DFT results

[DFT (r2SCAN)] MgTe2Zn in Pmc21, No. 26, +2.4% (100) biaxial strain (remark: without LO-TO splitting): highest Γ-point phonon frequency = 250 cm^-1
[hybrid DFT (HSE06)] Cd3MgS4 in P-43m, No. 215, -1.6% (001) biaxial strain: V/N = 24.5 Å³ per atom
[DFT (LDA)] BiFTe in P63mc, No. 186: calculated minimum direct band gap = 1.338 eV
[DFT (r2SCAN)] cubic antiperovskite AuCa3N, uniaxial [001] strain of -2.4% (remark: without LO-TO splitting): highest Γ-point phonon frequency = 400 cm^-1
[DFT-PBEsol] CdO5Zn4 in R3m, No. 160: lowest q = 0 optical phonon frequency ν_opt (minus sign if imaginary) = 36.98 cm^-1, lattice thermal conductivity at 300 K, averaged over x, y and z = 11.88 W/(m·K), in-plane (⊥ c) lattice thermal conductivity at 300 K = 14.96 W/(m·K), average lattice thermal conductivity of the isotopically pure crystal at 300 K = 12.64 W/(m·K)
[hybrid DFT (HSE06)] HfNiSi in P4/nmm, No. 129: electronic DOS in a window of about ±0.2 eV centered on the Fermi energy = 0.335 states/eV per atom, Hill-averaged shear modulus GH = 94.32 GPa, isotropic Young's modulus in the Voigt–Reuss–Hill (VRH) scheme = 239.3 GPa, elastic tensor component C11 = 273.5 GPa, elastic tensor component C12 = 96.45 GPa, elastic tensor component C13 = 122.6 GPa
[DFT-PBEsol] magnesite (magnesium carbonate): elastic tensor component C33 = 149.8 GPa, elastic tensor component C44 = 56.05 GPa, Poisson's ratio (Hill) = 0.253, longitudinal wave velocity of the polycrystalline aggregate = 8.210 km/s, transverse wave speed cT in a polycrystalline solid = 4.724 km/s, elastic Debye temperature θD = 743.1 K [observed: C33 = 156 GPa (magnesite, 298 K), C44 = 54.8 GPa (ultrasonic), Poisson's ratio = 0.251 (calcite type, 298 K, Hill average of single-crystal stiffnesses, ultrasonic pulse), longitudinal speed of sound = 8.2 km/s (magnesite), transverse speed of sound = 4.75 km/s (magnesite), Debye temperature = 746.8 K (single crystal, 298 K, from elastic constants, Hill average from single-crystal elastic constants, ultrasonic pulse)]
[DFT-PBEsol] GaLiNbRh in F-43m, No. 216: CBM effective mass = 0.27 m₀
[MACE-MPA-0 (machine-learned potential)] Pt3S in Cmcm, No. 63 (remark: doubtful: it relaxed to a cell whose proportions differ from the given one's by over 8%): Hill-averaged shear modulus GH = 30.60 GPa, isotropic Young's modulus in the Voigt–Reuss–Hill (VRH) scheme = 85.64 GPa, Poisson's ratio (Hill) = 0.399, longitudinal wave velocity of the polycrystalline aggregate = 3.430 km/s, transverse wave speed cT in a polycrystalline solid = 1.405 km/s, elastic Debye temperature θD = 185.9 K
[hybrid DFT (HSE06)] Al3P2As in P3m1, +1.5% uniaxial strain along [1-100], other dimensions held: calculated minimum direct band gap = 3.128 eV
[DFT (r2SCAN)] hafnium monosilicide in Cmcm, No. 63: transverse wave speed cT in a polycrystalline solid = 3.137 km/s, elastic Debye temperature θD = 404.4 K
[PET-OMat-S (machine-learned potential)] HfSr2Te4 in Pbam, No. 55: lowest q = 0 optical phonon frequency ν_opt (minus sign if imaginary) = -34.99 cm^-1
[PET-OMAD-S (machine-learned potential)] Ca2LaSe3 in Immm, No. 71 (remark: without LO-TO splitting): highest Γ-point phonon frequency = 188 cm^-1
[hybrid DFT (HSE06)] AsH3K3Na3Sb2 in R3, No. 146: calculated electronic band gap = 1.45 eV
[DFT-PBEsol] CaNi3Zn2 in P6/mmm: calculated electronic band gap = 0.00 eV
[vdW-DF-C09] gallium antimonide, [110]–[001] shear strain: +2.25% (remark: without LO-TO splitting): highest Γ-point phonon frequency = 225 cm^-1 [observed: GaSb (F-43m): highest zone-centre phonon = 226 cm⁻¹ (by Raman scattering, on a bulk sample)]
[DFT (r2SCAN)] As2GaIn2Sb in P-3m1, No. 164, [0001]–[1-100] shear strain: +3.38% (remark: doubtful: differences from other cells or methods may come from unequal k-meshes, smearings or other settings): direction-averaged Drude plasma frequency = 5.942 eV, ρ0λ averaged over transport directions = 13.97 10⁻¹⁶ Ω m²
[SCAN] Li2MnSe4Sn in I-4, No. 82, -3% (001) biaxial strain: magnetic moment per atom = 0.00 μB/atom
[DFT (r2SCAN)] As2Ca2Sr in P-3m1, No. 164: static dielectric constant ε0 = 13.1
[rigid-ion Morse (force field)] zirconium germanate in I41/amd, No. 141, +0.5% (001) biaxial strain: V/N = 11.9 Å³ per atom [observed: unstrained ZrGeO4 (I41/a): volume = 10.41 Å³/atom (diffraction)]
[DFT (r2SCAN)] CaIn2O6Sn in R3, No. 146: lowest q = 0 optical phonon frequency ν_opt (minus sign if imaginary) = 135.3 cm^-1
[DFT-PBEsol] AgPtY2 in P4/mmm, No. 123: V/N = 21.7 Å³ per atom
[PET-OMat-S (machine-learned potential)] Fe2RuV5 in Cmmm, No. 65: Hill-averaged shear modulus GH = 91.84 GPa, isotropic Young's modulus in the Voigt–Reuss–Hill (VRH) scheme = 239.3 GPa, highest Gamma-point phonon wavenumber of the calculated cell = 312.1 cm^-1, ΔH_mix relative to V5Ru3 (Cmmm) and V5Fe3 (Cmmm) = 9.452 meV/atom, Poisson's ratio (Hill) = 0.303, longitudinal wave velocity of the polycrystalline aggregate = 6.502 km/s
[hybrid DFT (HSE06)] TiAl3-type InPd3 in I4/mmm, No. 139, uniaxially strained by +2.25% along [110], zero transverse strain: electronic DOS in a window of about ±0.2 eV centered on the Fermi energy = 0.273 states/eV per atom, mean Fermi velocity ⟨vF⟩ = 9.320 10⁵ m/s, elastic strain energy = 4.942 meV/atom, applied uniaxial stress (σ > 0 for tension) = 4.211 GPa
[BEEF-vdW] As2Mg2Sr in I4/mmm, No. 139: V/N = 25.1 Å³ per atom
[DFT-PBEsol] Sc2NiAg in P4/mmm: elastic Debye temperature θD = 317.4 K
[DFT-PBEsol] Ba2NbO6Sn in Fm-3m, No. 225: transverse wave speed cT in a polycrystalline solid = 3.134 km/s, elastic Debye temperature θD = 424.9 K
[hybrid DFT (HSE06)] AlB2-type tungsten diboride: calculated electronic band gap = 0.00 eV [observed: WB2 (P63/mmc): band gap = 0 eV (metallic, no gap)]
[DFT (LDA)] scandium aluminate in R-3, No. 148 (remark: doubtful): direction-averaged hole mass mh (harmonic mean) = 1.969 m₀
[DFT-PBEsol] Au3Hf2Rh in P4mm, No. 99: V/N = 17.4 Å³ per atom
[LAK] BaNi3Li2 in P6/mmm: V/N = 16.8 Å³ per atom
[DFT (LDA)] CrS2Sn in R-3m, No. 166 (remark: not the ground state): electronic DOS in a window of about ±0.2 eV centered on the Fermi energy = 0.492 states/eV per atom, mean Fermi velocity ⟨vF⟩ = 4.157 10⁵ m/s, spin polarisation of the electronic states near the Fermi level = 71.15 %, max. atomic spin moment ms = 2.755 μB